Simulation summary

formula & symmetry & functional & result & lab value \\
\hline
monoclinic GaAlO$_3$ & C2/m, No. 12 & r2SCAN meta-GGA & calculated least direct gap 4.07 eV & GaAlO3 (alloy, R-3c): band gap = 6.45 eV (film, XPS energy-loss onset) \\
RbKS & Pnma & HSEsol & calculated least direct gap 3.29 eV; density 2.76 g/cm³; energy above competing phases 0 meV/atom & - \\
LuAgO2 & P63/mmc & HSE06 hybrid DFT & calculated least direct gap 3.98 eV; density 8.26 g/cm³ & - \\
NaSbTe2 & Cc & HSE06 hybrid DFT & calculated least direct gap 1.05 eV & NaSbTe2 (alloy, Fm-3m): band gap = 0.47 eV \\